Computed values

| formula | space group | system | theory | calculated energy gap [eV] | measured |
|---|---|---|---|---|---|
| Ta<sub>2</sub>W<sub>3</sub>MoN<sub>6</sub> | Amm2, No. 38 | uniaxially strained by +3% along [010] | DFT (PBEsol) | 0.00 | - |
| WTiC<sub>2</sub> | Pmm2, No. 25 | - | r2SCAN meta-GGA | 0.00 | - |
| ordered Hf<sub>0.75</sub>Zr<sub>0.25</sub>O<sub>2</sub> | P-42m, No. 111 | - | HSE06@PBE | 6.41 | - |
| MgGeN2 | P3m1 | +3% biaxial strain in the (0001) plane, other dimensions held | PBE0 | 1.72 | MgGeN2 (Pna21): band gap = 4.28 eV (film, optical transmittance) |
| ordered Ge<sub>0.25</sub>Si<sub>0.75</sub> | P-4m2, No. 115 | +3.6% (100) biaxial strain, out-of-plane dimension fixed | GFN1-xTB (tight binding) | 0.15 | - |
| CuPt | P4/mmm | at 4.5 GPa | vdW-DF2 | 0.00 | - |
| cubic perovskite KNbO<sub>3</sub> | - | uniaxially strained by -0.8% along [111] | r2SCAN meta-GGA | 1.90 | - |
| InGaSeTe | Ima2 | +1.5% biaxial strain in the (001) plane | DFT-LDA | 0.00 | - |
| SrGa<sub>2</sub>Se<sub>4</sub> | Cccm, No. 66 | -1.2% isotropic strain within the (010) plane | DFT-LDA | 1.86 | - |
| Lu<sub>2</sub>ScGa<sub>9</sub> | P-3m1, No. 164 | - | PW91 | 0.00 | - |
| 15R-SiC | - | - | DFT (PBE) | 1.96 | band gap = 3.02 eV (15R) |
| BaSrTi<sub>2</sub>O<sub>6</sub> | Pm, No. 6 | at 2 gigapascals | GW (G0W0@PBE) | 3.69 | Ba0.5Sr0.5TiO3 (alloy, Pm-3m): optical gap = 3.2 eV (film, spin-coated at 8000 rpm on Si(100), annealed 850 C, reflectance Tauc plot) |
| antiferrodistortive SrTiO<sub>3</sub> | - | - | r2SCAN meta-GGA | 2.50 | band gap = 3.26 eV (perovskite, single crystal, 3 K, optical absorption) |
| ordered MoS<sub>1.5</sub>Se<sub>0.5</sub> | P3m1, No. 156 | uniaxially strained by -2% along [0001] | PBE0@PBE | 1.68 | MoS1.5Se0.5 (alloy, P63/mmc): optical gap = 1.79 eV (1 layer, photoluminescence) |
| ScGaAlInO6 | R3 | +1.5% uniaxial strain along [0001], other dimensions held | HSE06 hybrid DFT | 4.96 | - |
| PdAuPb4 | I422 | -2.4% biaxial strain in the (001) plane | DFT (PBE) | 0.00 | - |
| AuScSn<sub>2</sub>O<sub>6</sub> | Pmm2, No. 25 | at 10 gigapascals | GW (G0W0@PBE) | 1.02 | - |
| zinc-blende CdS | - | - | HSE03 | 1.98 | band gap = 2.42 eV (sphalerite, 298 K) |
| cubic perovskite YAlO<sub>3</sub> | - | - | DFT (PBEsol) | 2.83 | - |
| orthorhombic-I HfO2 | Pbca | on the lattice of TiO2 | HSE06 hybrid DFT | 5.35 | unstrained HfO2 (monoclinic, P21/c): band gap = 5.7 eV |
| NbMo<sub>2</sub>S<sub>3</sub>Se<sub>3</sub> | P3m1, No. 156 | +2.25% isotropic strain within the (0001) plane | r²SCAN+D3(BJ) | 0.00 | - |
| Ti<sub>3</sub>Co<sub>2</sub>NiSi<sub>3</sub> | Amm2, No. 38 | - | DFT (PBE) | 0.00 | - |
| LiAgTe | P4/nmm | - | HSE06+D3(BJ) | 0.00 | - |
| Nd<sub>2</sub>AgGa | P4/mmm, No. 123 | at 6 gigapascals | DFT (PBEsol) | 0.00 | - |